In experiments on Pd (Fm-3m), the C44 is 71.73 GPa (single crystal, 300 K), the Poisson's ratio is 0.39 (296 K, annealed), the longitudinal speed of sound is 4.68 km/s (polycrystal), the transverse speed of sound is 1900 m/s (fcc) and the Debye temperature is 275 K (fcc, calorimetric, approximate).
Q: What does WC give for fcc Pd?
A: The c44 is 81.86 GPa, the VRH Poisson's ratio is 0.376, the speed of sound (longitudinal, polycrystalline) is 4.781 km/s, the transverse sound velocity vt of the polycrystalline aggregate is 2.128 km/s and the Debye temperature (elastic) is 292.0 K.